monoclinic C₁₄H₈Se₂ (P2₁/c, #14), +2% biaxial strain in the (100) plane
functional: r2SCAN+D3(BJ)
length of lattice vector a: 11.84 Å
b lattice parameter: 6.114 Å
c-axis lattice parameter: 8.330 Å
crystal density: 1.948 g/cm³
average nearest-neighbor distance: 1.226 Å
min. Se–1NN distance: 1.881 Å
observed: C14H8Se2 (P21/c): a = 12.037, b = 6.025, c = 8.42 Å (on the paper's own axes)

C3H5NSe2 (P-1)
functional: rVV10
volume: 12.8 Å3/atom